Computed values

DFT (PBE) gives hafnium cobalt boride (HfCo₃B₂) in P6/mmm (no spin) a crystallographic density Dx of 10.17 g/cc, a cohesive energy per atom of 6.24 eV/atom and a DOS at EF of 0.43 per eV per atom.
r2SCAN meta-GGA gives CdGeAsP in I212121 a cell volume per atom of 23.8 A^3/atom.
r2SCAN meta-GGA predicts that CeCo₂Ni₃ intermetallic in Cmmm has a magnetization M of 0.53 Bohr magnetons per atom.
DFT (PBE) predicts that Hf2Ir2Sn in P4/mbm has a formation energy from the elements of -0.76 eV/atom.
HSE06 hybrid DFT gives mercury platinum fluoride (Hg₂PtF₆) in I4/mmm a cell volume per atom of 24.2 A^3/atom.
rev-vdW-DF2 gives 2H-tungsten disulfide in P6₃/mmc a cell volume per atom of 18.0 A^3/atom. Experimentally, WS2 (P63/mmc) has a volume of 17.68 Å³/atom (diffraction).
r²SCAN+rVV10 gives lead cadmium indium telluride (PbCdIn₂Te₄) in R3m a cell volume per atom of 32.6 A^3/atom.
constrained RPA (on PBEsol's bands without spin) gives Cu2ZnO3 in I-4m2 (bands: pbesol) an on-site Coulomb repulsion U in the frontier d bands from constrained RPA of 2.4 eV, a cRPA U/W ratio of the frontier d bands of 1.55 and a ratio of the intersite electron-transfer energy cost to the hopping-induced orbital broadening of 1.47.
r²SCAN+rVV10 predicts that ReTe₂Cl₁₂ in P-1 has a max. atomic moment of 1.75 Bohr magnetons, a μ0M of 0.00 T and a ferromagnetic stabilization energy relative to the lowest competing magnetic order of -9 meV per magnetic atom.
r2SCAN meta-GGA gives scandium nickel silicide (ScNiSi) in Imm2 a crystallographic density Dx of 4.95 g/cc, a decomposition energy ΔEd (compound minus competing phases) of 16 meV atom⁻¹, a cohesive energy per atom of 5.34 eV/atom and a DOS at EF of 0.39 per eV per atom.
r2SCAN meta-GGA predicts that Rb2Na9LiO6 in Pm has a crystallographic density Dx of 2.99 g/cc, a decomposition energy ΔEd (compound minus competing phases) of 30 meV atom⁻¹ and a cohesive energy per atom of 2.99 eV/atom.
HSE06 hybrid DFT predicts that lithium zinc indium phosphide (LiZnIn₂P₃) in I-4m2 has a calculated band gap of 1.57 eV.